Calculated properties

## CsRbCaCl4 in I4mm
AM05 results
volume per atom: 35.0 A^3/atom

## Ga2AlPSb2 in P3m1, #156, +2% biaxial strain parallel to (10-10)
DFT (PBEsol) results
volume per atom: 26.6 A^3/atom

## TeO3 in Pnma, #62
SOGGA11 results
volume per atom: 12.6 A^3/atom
measured: TeO3 (R-3c): volume 11.27 Å³/atom (diffraction)

## WV4C5 in P-6m2
r2SCAN meta-GGA results
volume per atom: 9.5 A^3/atom